Computed values

Formula; Symmetry; Case; experiment; Theory; Remark; Result
As1 Na6 O8 P1; P23; under 7.5 GPa; -; HSE06@PBE; -; theoretical lowest direct band-gap energy E_dir 5.765 eV
Al2 As1 Ga3 N4; R3m; -; -; PET-OMAD-S (machine-learned potential); -; volume per atom 13.2 Å³/atom
B4 N1 P3; P-43m; -; -; DFT-r2SCAN; -; B0 196 GPa
HfO2; Pbca; +2.4% biaxial strain in the (001) plane, other dimensions held; unstrained HfO2 (phase not stated): smallest direct gap = 5.9 eV; DFT-PBE; -; theoretical lowest direct band-gap energy E_dir 3.971 eV
Br6 Gd1 Na3; R3; +0.75% [0001] uniaxial strain; -; HSEsol; -; theoretical Eg 5.43 eV
Ga1 O6 Sc3; R3; -; -; r²SCAN+D3(BJ)-ATM; -; theoretical Eg 4.88 eV
Ag1 Co1 W4; R-3m; -; -; DFT (LDA); -; total magnetic moment per atom 0.00 μB per atom
GeSe; -; sheet; -; DFT (LDA); -; wavenumber of the lowest-lying optical phonon at the Brillouin zone centre (negative if imaginary) 76.40 cm^-1
Zn7S2Se5; R3m; -; -; SevenNet-l3i5 (machine-learned potential); -; wavenumber of the lowest-lying optical phonon at the Brillouin zone centre (negative if imaginary) 27.29 cm^-1
Ag1 Co1; P6_3/mmc; -; -; DFT-PBEsol; -; total magnetic moment per atom 0.87 μB per atom
In6 La1 Sc1; P4/mmm; +3.6% biaxial strain parallel to (001); -; DFT-PBEsol; -; "N(E) within ~0.2 eV of EF 0.557 states/eV per atom; mean in-plane stress σ∥ (positive = tensile) 3.427 GPa"
Ag1 In1 O1; Cmme; under 15 GPa; -; PW91; -; N(E) within ~0.4 eV of EF 0.153 states/eV per atom
Ca2ScVO6; I4/m; -2% biaxial strain in the (001) plane; -; DFT (LDA); -; volume per atom 10.6 Å³/atom
Pb3Mg3Sb2WO14; P321; -; -; CHGNet 0.3.0 (machine-learned potential); -; volume per atom 15.7 Å³/atom
Hf1 N2 Zr1; P-6m2; +2.25% biaxial strain parallel to (10-10); -; PET-OMat-S (machine-learned potential); -; volume per atom 12.3 Å³/atom
Hf1 N3 Ti2; P-3m1; -1.5% [0001] uniaxial strain; -; DFT-PBEsol; -; "N(E) within ~0.2 eV of EF 0.345 states/eV per atom; energy relative to the unstrained structure 2.730 meV per atom; uniaxial stress σ (positive in tension) -5.782 GPa"
Mo3 O12 Re1; Pm; -; -; rVV10; -; average Re-site bond length (5 nearest neighbors) 1.873 Å
Cd1 In2 S4; Aem2; -; Cd1 In2 S4 (Fd-3m): volume = 22.48 Å³/atom (diffraction); DFT-PBEsol; -; volume per atom 25.1 Å³/atom
Au1 Co1 Cu1 Sn1; P3m1; -; -; DFT (LDA); -; "N(E) within ~0.2 eV of EF 0.621 states/eV per atom; mean Fermi speed 3.518 10⁵ m/s"
C40 WSi2; -; -; WSi2 (I4/mmm): volume = 13.48 Å³/atom (diffraction); DFT-PBE; -; volume per atom 13.6 Å³/atom
Ge1 Si1 W1; Cmcm; +1% biaxial strain parallel to (010); -; PET-OMAD-S (machine-learned potential); -; "energy relative to the unstrained structure 3.847 meV per atom; mean in-plane stress σ∥ (positive = tensile) 4.260 GPa"
cubic AlPt3; -; -; -; DFT-r2SCAN; -; volume per atom 14.7 Å³/atom
S1 Se3 V1 W1; P3m1; -; -; DFT-PBE; -; "N(E) within ~0.2 eV of EF 0.179 states/eV per atom; spin polarization near the Fermi level -28.57 %; max. atomic spin moment ms 1.190 μB"
Cd1 Pb3 Sn2 Te6; Amm2; -1% biaxial strain parallel to (100); -; DFT-PBE; doubtful; N(E) within ~0.4 eV of EF 0.111 states/eV per atom
wurtzite MgTe; P6_3mc; +1% [1-100] uniaxial strain; unstrained MgTe (wurtzite, P63mc): a = 4.54, c = 7.39 Å (298 K), density = 3.85 g/cm³; DFT-PBEsol; -; "lattice parameter a 4.591 Å; length of lattice vector c 7.395 Å; mass density 3.765 g/cm³; mean nearest-neighbour distance 2.790 Å; shortest Mg–neighbor distance in the first coordination shell 2.790 Å; first-shell Mg bond distance (max.) 2.795 Å"
In1 O3 Sc1; R32; -; -; revPBE; doubtful: it includes the strain energy of another functional's geometry; E_f -2.37 eV/atom
K2CuBiCl6; Fm-3m; -; -; DFT-PBE; -; volume per atom 28.6 Å³/atom
beta-MnO2; P42/mnm; +2.4% biaxial strain in the (001) plane; unstrained MnO2 (P42/mnm): volume = 9.26 Å³/atom (diffraction); DFT-r2SCAN; -; volume per atom 9.5 Å³/atom
Mg1 Pb2 S2 Se1; Imm2; +1.5% biaxial strain parallel to (100); -; GLLB-SC; -; electron band mass 0.28 m₀
Co1 Mo2 Ni2; I4mm; in the Fe2CoNi2 lattice; -; DFT (LDA); -; "N(E) within ~0.2 eV of EF 0.950 states/eV per atom; spin polarization near the Fermi level -47.50 %; max. atomic spin moment ms 1.012 μB"
Ca4 O6 Pt1; R-3c; -; volume = 12.87 Å³/atom (296 K, diffraction); DFT-PBE; -; volume per atom 13.2 Å³/atom
As1 Mn2 P1 S6; -; ultrathin sheet; -; HSE03; doubtful; electron affinity χ 4.31 eV